MACE-MPA-0 (machine-learned potential) gives HfLa2CaO6 (P21/c, #14) a GH of 60.69 GPa and an E_Hill of 157.8 GPa.

GGA-PBEsol predicts that cubic NbBaO3 has a lattice parameter along the a axis of 4.082 Å, a D_calc of 6.793 g/cm^3, an avg. NN distance rNN of 2.210 Å, a shortest O–X distance (X in the first shell) of 2.041 Å and a longest O–X distance (X = first-shell neighbor) of 2.041 Å. In the lab, it shows a = 4.039 Å (diffraction).